colusite Cu13Ge3MoS16: calculated and measured properties

Volume. Calculations give 17.79 Å³/atom with r2SCAN. In the lab it is 18.03 Å³/atom (293 K, diffraction).